Q: What does GLLB-SC give for Ge2ON2 (Cmc21)?
A: The calculated excess of the least direct gap over the band gap in GLLB-SC is 0.08 eV.

Q: What does AMSET without the carriers' screening of phonons (r²SCAN's bands fitted to HSE06's, with spin-orbit coupling) give for Mg7Si2Bi2 (R-3m) (temperature: 900, bands: hse06, carriers: holes, doping: 19)?
A: The mobility of holes at 900 K by AMSET is 26 cm²/(V s), the mobility of holes at 900 K by AMSET along the second-best axis is 35 cm²/(V s), the share of polar phonons in the pure crystal's scattering of holes at 900 K is 88 %, the rate at which polar phonons scatter holes in the pure crystal at 900 K is 108.3 per ps, the mobility with 10¹⁹ holes per cm³ at 900 K by AMSET is 25 cm²/(V s) and the conductivity with 10¹⁹ holes per cm³ at 900 K by AMSET is 403 S/cm.

Q: What does r2SCAN meta-GGA give for the (1 1 2) surface of molybdenum ruthenium silicide (Mo4RuSi3) (I4/mcm)?
A: The work function is 4.11 eV.

Task: estimate the r2SCAN meta-GGA result for ordered CaYTe0.5Se1.5 (R-3m).
Answer: bulk modulus 61 GPa

Q: What does r²SCAN+rVV10 give for MoO3 (R3)?
A: The density is 3.49 g/cm³, the energy above competing phases is 52 meV/atom and the cohesive energy is 5.68 eV/atom.
Measurements on MoO3 (orthorhombic, Pnma) find a density of 4.692 g/cm³. Measurements on MoO3 (rhombic, Pnma) find a cohesive energy of 5.5367 eV per atom (0 K).

Q: What does r2SCAN meta-GGA give for intermetallic ScAu2Sn (Fm-3m)?
A: The net magnetic moment is 0.00 μB per atom.

Task: estimate the r2SCAN meta-GGA result for tungsten boride (W3B5) (P-62m).
Answer: formation energy -0.26 eV per atom

Q: What does r²SCAN+rVV10 give for sodium indium chloride (NaInCl2) (Cm)?
A: The calculated band gap is 2.40 eV.

Task: estimate the r²SCAN+rVV10 result for ThRhSn (P-62m).
Answer: density 11.26 g/cm³, energy above competing phases -117 meV/atom, cohesive energy 6.21 eV/atom and states at Fermi level 0.22 per eV per atom

Q: What does r²SCAN+U give for K2Cu4O3 (I4/mmm)?
A: The bulk modulus is 23 GPa.

Task: estimate the r2SCAN meta-GGA result for the (1 0 0) surface of RbTeO3 (Fm-3m) (remark: may be polar).
Answer: surface energy 0.35 J/m²

Task: estimate the HSE06 hybrid DFT result for FeInGa2 (P21/c).
Answer: calculated band gap 0.82 eV

Task: estimate the r2SCAN meta-GGA result for copper diphosphide (P2_1/c).
Answer: density 4.35 g/cm³ and cohesive energy 3.72 eV/atom
Experiment gives it a density of 4.2 g/cm³.

Q: What does phonons alone in r²SCAN, at 300 K give for La2ZnGeC6 (P-6m2) (spin-orbit: if heavy)?
A: The phonon-limited resistivity at 300 K in r2SCAN, with any correction for spin-orbit coupling is 23.69 μΩ cm and the mean free path of electrons at 300 K in r2SCAN, with any correction for spin-orbit coupling is 11.9 nm.

Q: What does r2SCAN meta-GGA give for tantalum cobalt aluminum germanide (Ta10Co10AlGe9) (P-4)?
A: The density is 11.22 g/cm³, the energy above competing phases is 41 meV/atom, the cohesive energy is 5.95 eV/atom and the states at Fermi level is 0.48 per eV per atom.

Q: What does r²SCAN+rVV10 give for cesium indium oxide (Cs6InO3) (C2/m) (wavelength: 555, thickness: 200)?
A: The redness a* is 22, the yellowness b* is 18, the chroma C* is 29, the share of sunlight that a flat surface absorbs is 67 %, the transmittance of daylight through a film 200 nm thick is 33 % and the width of the hyperbolic range of photon energy is 0.00 eV.

Q: What does r²SCAN+rVV10 give for mercury tin selenide (Hg2SnSe4) (I-4)?
A: The formation energy is -0.32 eV per atom.

Q: What does r2SCAN meta-GGA give for the (1 1 0) surface of tungsten iridium boride (W2IrB6) (Cmcm)?
A: The surface energy is 3.18 J/m².

Q: What does r²SCAN+rVV10 give for ZnAlAsSe (Pmm2)?
A: The density is 4.52 g/cm³, the energy above competing phases is 40 meV/atom and the cohesive energy is 3.48 eV/atom.

Task: estimate the r²SCAN+rVV10 result for the (12-32) surface of Sn3SbTe2 (P-3m1).
Answer: work function 4.52 eV

Q: What does HSE06 hybrid DFT give for Na2MgSiS4 (C2/c)?
A: The calculated band gap is 3.88 eV.

Task: estimate the HSEsol result for ordered Ga0.6Al0.4As (C2).
Answer: calculated band gap 1.95 eV
Experiment gives Ga0.6Al0.4As (alloy, F-43m) a band gap of 1.92 eV (film, 296 K, band-edge photoluminescence peak energy, composition by AES).

Q: What does r2SCAN meta-GGA give for ZrAuTl (F-43m)?
A: The volume is 23.1 Å³ per atom.

Task: estimate the r²SCAN+U result for sodium copper titanium oxide (Na2CuTiO4) (P-1).
Answer: shear modulus 64 GPa and Young's modulus 160 GPa

Task: estimate the vdW-DF-cx result for 3R-TaS2 (R3m).
Answer: density 7.14 g/cm³, energy above competing phases 0 meV/atom and states at Fermi level 0.78 per eV per atom
Measurements on TaS2 (hexagonal) find a density of 6.86 g/cm³ (298 K).

Q: What does r2SCAN meta-GGA give for AlSi2C2N (R3m)?
A: The volume is 10.4 Å³ per atom.

Task: estimate the r2SCAN meta-GGA result for hP12-tungsten diboride (P6_3/mmc).
Answer: volume 9.1 Å³ per atom
Experimentally, WB2 (P63/mmc) has a volume of 8.91 Å³/atom (diffraction).

Q: What does r²SCAN, from the optical spectrum give for intermetallic CuGa2 (Fm-3m)?
A: The plasma energy of the free electrons is 9.13 eV.

Task: estimate the r²SCAN+rVV10 result for cadmium bismuth antimonide (CdBiSb) (P1).
Answer: net magnetic moment 0.00 μB per atom

Q: What does r²SCAN+rVV10 give for ordered Cs0.75Li0.25F (R-3c)?
A: The density is 4.44 g/cm³, the energy above competing phases is 33 meV/atom and the cohesive energy is 3.90 eV/atom.

Task: estimate the a switching path (energies and Berry phases in PBEsol) result for gamma-Bi2MoO6.
Answer: ideal switching field 11.4 MV/cm

Q: What does r²SCAN, from the Fermi surface give for NaBa2SrTi2Ta2O12 (R-3m)?
A: The mean plasma frequency is 1.74 eV.